When W4S7Se in P3m1 (+2.4% [1-100] uniaxial strain, lateral dimensions fixed) is calculated with GFN1-xTB (tight binding), the total energy per atom referenced to zero strain is 5.912 meV/atom and the uniaxial stress (tension positive) is 4.444 GPa.

When As3Al2B3N8 in Pmm2 is calculated with PBE+D3(BJ), the average volume per atom is 11 Å3/atom.

When SnGe2Te3 in I4/mmm (at 6 GPa) is calculated with GGA-PBEsol, the volume change is -9.136 %.

We ran r²SCAN+rVV10 on Sb2SSeTe in R3m (under biaxial strain of -2.25% in the (0001) plane, other dimensions fixed) and found that its calculated lowest direct bandgap is 0.516 eV.

When K2SeBr6 in Fm-3m (+1% uniaxial strain parallel to [110]) is calculated with LDA, the average volume per atom is 29 Å3/atom. In experiments on unstrained K2SeBr6 (Fm-3m), the volume is 30.91 Å³/atom (diffraction).

When Ga2Al2SbAs3 in P-4m2 is calculated with PET-OMAD-S (machine-learned potential), the incompressibility is 59 GPa.

When TiCoCuAl in P4mm (+1% uniaxial strain parallel to [100]) is calculated with GGA-PBEsol, the average volume per atom is 13 Å3/atom.

We ran RPBE on SiGe in Cm (+3% uniaxial strain parallel to [100]) and found that its calculated bandgap is 0.2 eV. In experiments on Si0.5Ge0.5 (alloy, amorphous), the optical gap is 1.43 eV (film, hydrogenated a-Si,Ge:H, about 50 at.% Ge, magnetron sputtered, Tauc plot).

We ran PBE+D3(BJ) on InGaS2 in P-6m2 (fixed InGaSe2 cell) and found that its average nearest-neighbor distance ⟨dNN⟩ is 2.493 angstrom and its average of the 3 shortest interatomic distances from the S site is 2.493 angstrom.

We ran GGA-PBEsol on alpha-TiAu and found that its density of states within about 0.2 eV of the Fermi energy is 0.523 states/eV per atom, its Fermi velocity averaged over the Fermi surface is 4.242 10⁵ m/s, its direction-averaged ωp is 4.008 eV, its intraband plasma energy for polarisation parallel to the basal plane is 4.412 eV, its Drude plasma energy ħω_p along the c axis is 3.041 eV and its bulk resistivity × MFP, directional mean is 13.85 10⁻¹⁶ Ω m².

We ran PBE0 on double perovskite LiSr2ReO6 in Fm-3m (+3% [111] uniaxial strain, lateral dimensions fixed) and found that its calculated lowest direct bandgap is 3.902 eV.

We ran GGA-PBEsol on rock-salt LaAs (P = 2 GPa) and found that its unit cell dimension a is 6.059 angstrom, its ρ is 6.385 g/cc, its average nearest-neighbor distance ⟨dNN⟩ is 3.030 angstrom, its d_min(La–first shell) is 3.030 angstrom, its longest La–neighbour distance in the first coordination sphere is 3.030 angstrom and its volume change is -2.609 %. As measured, LaAs (rock salt, Fm-3m) at ambient pressure has a = 6.14 Å.